First-principles data

According to PBEsol, NaSnSb (P63mc) has a theoretical Eg of 0.0 eV.
According to RPBE, Ge2ZrSnO6 (I4mm) (at 6 GPa) has a mean atomic volume of 14 Å3/atom.
According to PBE+D3(BJ), AsGaSe2Te (R3m) has an electronic DOS in a window of about ±0.2 eV centered on the Fermi energy of 0.161 states/eV per atom.
According to vdW-DF-C09, SbFeO3 (R3m) (remark: not the ground state; doubtful: it includes the strain energy of another functional's geometry) has a ΔHf of -1.3 eV atom⁻¹.
At the RPBE level, AlB2-type CrB2 (P6/mmm) (at 8 GPa) shows an electronic DOS in a window of about ±0.2 eV centered on the Fermi energy of 0.657 states/eV per atom, an average vF of 3.186 10⁵ m/s, a spin polarization near the Fermi level of 46.76 % and a largest local spin magnetic moment μ_spin of 1.496 μ_B. When CrB2 (hexagonal C32 (AlB2-type), P6/mmm) at ambient pressure is measured, the ordered moment is 0.5 μB (single crystal, for Cr, neutron scattering).
According to revPBE, AuCu5Sn6 (P-3m1) has an electronic DOS in a window of about ±0.4 eV centered on the Fermi energy of 0.312 states/eV per atom.
According to PBE, TiVSi2 (Cmmm) has a mean atomic volume of 14 Å3/atom.
According to PBE, Ni (Fm-3m) (applied [110]–[001] shear of +2.25%) has a theoretical Eg of 0.0 eV. In the lab, unstrained Ni (Fm-3m) shows a band gap of 0 eV (a metal, no gap).
At the HSE06@PBE level, matlockite-type BaFI (P4/nmm) shows a theoretical minimum vertical band gap of 4.994 eV.
At the EAM (force field) level, L12 MgAg3 (Pm-3m) (biaxially strained by +0.5% in the (001) plane) shows an E_strained − E_unstrained of 0.123 meV atom⁻¹ and an avg. in-plane stress (+ = tension) of 0.210 GPa.
At the PBE level, B2NP (Cm) shows a unit-cell parameter a of 5.812 Å, a cell length b of 2.762 Å, a c of 4.982 Å, a density of 2.824 g/cm³, an average nearest-neighbor distance ⟨dNN⟩ of 1.620 Å and an angle between the a and c axes of the conventional cell of 101.6 degrees.
At the EAM (force field) level, W7Mo (C2/m) (+0.8% uniaxial strain parallel to [010]) shows a mean atomic volume of 16 Å3/atom.
According to PBEsol, dyscrasite (Ag3Sb) (Pmm2) (+1% biaxial strain parallel to (001), zero out-of-plane strain) has an average nearest-neighbor distance ⟨dNN⟩ of 2.917 Å, a shortest Sb–neighbor distance in the first coordination shell of 2.954 Å and a longest Sb–neighbour distance in the first coordination sphere of 3.184 Å.
At the PBEsol level, AgIrCo2 (P4/mmm) shows a ΔHf of 0.4 eV atom⁻¹.
At the WC level, Sr4SeS3 (Pm-3m) shows a lowest optical phonon frequency at Γ (imaginary shown as negative) of 75.13 1/cm.
At the r²SCAN+D3(BJ) level, ScHO2 (Cmc21) shows a mean atomic volume of 10 Å3/atom.
According to LDA, Mn3Fe3Pb2 (P-6m2) (lattice fixed to that of Mn3Fe3Sn2) has a theoretical Eg of 0.0 eV.
According to revPBE, ZrTiSe4 (I-4m2) (+4.5% biaxial strain parallel to (001), zero out-of-plane strain) (remark: doubtful) has an electronic DOS in a window of about ±0.2 eV centered on the Fermi energy of 0.150 states/eV per atom.
At the PW91 level, gamma-InSe (+2% uniaxial strain parallel to [0001]) shows a theoretical Eg of 0.4 eV. In the lab, unstrained InSe (γ, R3m) shows a band gap of 1.25 eV (single crystal, 298 K, PL peak energy, exfoliated multilayer flake about 20 nm thick, photoluminescence).
According to PBEsol, Hf2WTaO8 (Cmmm) (biaxially strained by -3% in the (001) plane) has an electronic DOS in a window of about ±0.4 eV centered on the Fermi energy of 0.526 states/eV per atom.
According to rSCAN, Mg2GaIn3O8 (R-3m) has a theoretical minimum vertical band gap of 2.629 eV.
According to Stillinger-Weber (force field), ZnS (P63mc) (-0.75% uniaxial strain parallel to [0001]) has an E_strained − E_unstrained of 0.232 meV atom⁻¹ and a σ_uniaxial (tensile > 0) of -0.429 GPa.
At the HSE06 level, a sheet of VOBr (+0.75% biaxial strain in its plane) shows a largest local spin magnetic moment μ_spin of 1.886 μ_B.
At the HSE06@PBE level, Al5P4As (I-4) (-1% biaxial strain in the (001) plane) shows a theoretical Eg of 2.2 eV.